{"compound": "spinel LiTi2O4", "method": "r2SCANh", "mean atomic volume [A^3/atom]": 10.5, "experimental value": "volume = 10.55 Å³/atom (diffraction)"}